A lead atom occupying a tantalum lattice site in AlB2-type tantalum diboride (sublattice concentration 1/8) was studied in LAK (remark: doubtful: it includes the strain energy of another functional's geometry), where its substitution energy equals 8.58 eV.
Within PET-OMat-S+D3(BJ) (machine-learned potential), a chlorine atom occupying a sulfur lattice site (site 5 of 6) in ordered MoS$_{1.5}$Se$_{0.25}$Te$_{0.25}$ in P3m1, no. 156 (sublattice concentration 1/18) is found to have a substitution energy of 0.48 eV.
Within PBEsol+D3, a neutral Zn interstitial in Zn6STe5 in P-4m2 (24-atom cell) is found to have a net spin moment of the cell of 0.000 μB and a largest spin moment on one atom of 0.000 μB.
KNbO$_{3}$ (potassium niobate) in Pm$\bar{3}$m, no. 221 was studied in HSE06@PBE (remark: doubtful: the result may have an error that comes from the set-up or the analysis), where its computed band gap equals 3.44 eV.
Within GGA-PBE, the (11$\bar{2}$0) facet of InAlO$_{3}$ in R3c, no. 161 (film thickness 10.4 Å) is found to have an ionization energy of 6.62 eV.
NaBaP in P$\bar{6}$2m, no. 189 was studied in SevenNet-l3i5 (machine-learned potential), where its formation energy equals -0.80 eV per atom.
Within r²SCAN, a neutral gallium-site vacancy (site 2 of 3) in ordered Ga$_{0.5}$Al$_{0.5}$N in Cm, no. 8 (supercell of 36 atoms) is found to have a net spin moment of the cell of 3 μB and a largest spin moment on one atom of 0.466 μB.
Within GGA-PBEsol, the (100) facet of Ca$_{2}$Sb in I4/mmm, no. 139 (film thickness 7.1 Å) is found to have a work function of 3.02 eV.
YAl$_{5}$N$_{6}$ in C2/m, no. 12 was studied in GGA-PBE, where its volume equals 9.6 Å³ per atom.
Li$_{2}$CaAg$_{3}$ in P$\bar{3}$m1, no. 164 was studied in WC (remark: doubtful: it includes the strain energy of another functional's geometry), where its energy of mixing from LiAg and CaAg in the Pm-3m structure equals 26.9 meV/atom.
The (0001) facet of ordered Sn$_{0.5}$Ge$_{0.5}$ in R$\bar{3}$m, no. 166 (21.2 Å layer with hydrogen surface passivation) was studied in GGA-PBEsol, where its distance between the film's outermost nuclei other than H equals 18.23 Å and its shortest distance between two atoms other than H equals 2.456 Å.
Within DFT-LDA, the (001) facet of ZrNi$_{4}$As$_{2}$ in P4$_{2}$/mnm, no. 136 (film thickness 3.7 Å) (remark: doubtful: it includes the strain energy of another functional's geometry) is found to have a surface energy of 1.95 J/m².
Within GGA-PBE, a 2D sheet of SiSe$_{2}$ (silicon diselenide) is found to have an ionization energy of 5.94 eV.
The (010) facet of Ta$_{2}$O$_{5}$ (tantalum pentoxide) in Cmmm, no. 65 (film thickness 6.5 Å) was studied in GGA-PBEsol, where its computed smallest direct gap equals 2.961 eV. Experimentally, bulk Ta2O5 (Amm2) has a band gap of 4.0 eV (powder, diffuse reflectance).
Within GGA-PBE, the (110) facet of ferroelectric sodium nitrite (film thickness 14.8 Å) is found to have an electron affinity of 3.30 eV.
The (010) facet of HfO$_{2}$ (hafnium oxide) in Pca2$_{1}$, no. 29 (film thickness 15.1 Å) was studied in GGA-PBE, where its ionization energy equals 7.04 eV.
A sheet of In6Se5S in Cm (2 layers) was studied in r2SCAN+D3(BJ) (remark: doubtful), where its ionization energy equals 6.00 eV.
Within r2SCAN+D3(BJ), 1T-VS2 in P-3m1 is found to have a density of states within about 0.4 eV of the Fermi level of 0.606 states/eV per atom.
Within HSE03, La$_{2}$NiS$_{4}$ in I4/mmm, no. 139 is found to have a computed band gap of 0.00 eV.
Within GGA-PBE, the (100) surface of MnFeGe4 in I422 (11.9 Å film) is found to have a surface energy of 1.34 J/m².
The (0001) facet of Nb$_{3}$Te$_{4}$ in P6$_{3}$/m, no. 176 (film thickness 5.4 Å) was studied in SevenNet-l3i5 (machine-learned potential), where its surface energy equals 0.58 J/m².
Within GGA-PBE, a 2D sheet of MoPBr in R3m, no. 160 (1-layer-thick film) (remark: doubtful) is found to have an electron affinity of 3.04 eV.
Within DFT-LDA, TiSiO4 in C2 is found to have a computed widest gap near the Fermi level of 3.863 eV and a computed gap between filled and empty levels of 3.863 eV.
A niobium atom occupying a rhenium lattice site (next to 3 As, 3 Re and 3 S) in Re$_{4}$As$_{6}$S$_{3}$ in R3m, no. 160 (sublattice concentration 1/8) was studied in r²SCAN (remark: doubtful: it includes the strain energy of another functional's geometry), where its substitution energy equals -0.17 eV.
The (001) facet of D1a WNi$_{4}$ (film thickness 7.1 Å) was studied in GGA-PBE, where its mean distance to the nearest neighbour equals 2.457 Å, its distance between the film's outermost nuclei equals 5.260 Å and its shortest distance between two atoms equals 2.440 Å.
Within GGA-PBEsol, an indium atom occupying a zinc lattice site in ordered Mg$_{0.5}$Zn$_{0.5}$Sn$_{0.5}$Ge$_{0.5}$O$_{3}$ in R3, no. 146 (sublattice concentration 1/4) is found to have a lattice constant a of 5.199 Å, a lattice constant c of 14.02 Å, a mean distance from the doped site to its 3 nearest neighbours of 2.103 Å and a change in volume per atom of 2.863 %.
Within PBE+D3, P substituting for N (site 3 of 6) in AlB5N6 in Cm (1 in 24) is found to have a computed widest gap near the Fermi level of 4.056 eV and a computed gap between filled and empty levels of 4.056 eV.
A 2D sheet of ordered W$_{0.5}$Mo$_{0.5}$O$_{2}$ in Cm, no. 8 (layer count 3) was studied in GGA-PBE, where its electron affinity equals 5.49 eV.
A neutral Si interstitial in GeSi9C4 in Cm (42-atom cell, from the pure elements) was studied in MACE-MPA-0 (machine-learned potential) (remark: doubtful: it relaxed to a cell whose proportions differ from the given one's by over 8%), where its formation energy equals 3.19 eV.
Within Stillinger-Weber (force field), ordered Cd$_{0.4}$Zn$_{0.6}$S$_{0.6}$Se$_{0.4}$ in R3m, no. 160 is found to have a shear modulus (Hill average) of 36.64 GPa, a Young's modulus (Hill average) of 94.19 GPa, an elastic constant C11 of 122.1 GPa, an elastic constant C12 of 46.77 GPa, an elastic constant C13 of 46.68 GPa and an elastic constant C33 of 134.7 GPa.
Within r²SCAN, a magnesium atom occupying an antimony lattice site in ScGeSbTe$_{4}$ in R3m, no. 160 (sublattice concentration 1/4) is found to have a density of states within about 0.4 eV of the Fermi level of 0.111 states/eV per atom.
Within GGA-PBEsol, the (001) facet of MgAg$_{2}$ in Cmcm, no. 63 (film thickness 7.1 Å) (remark: doubtful: the k-mesh, or the interpolation on it, may be too coarse) is found to have a work function of 4.28 eV.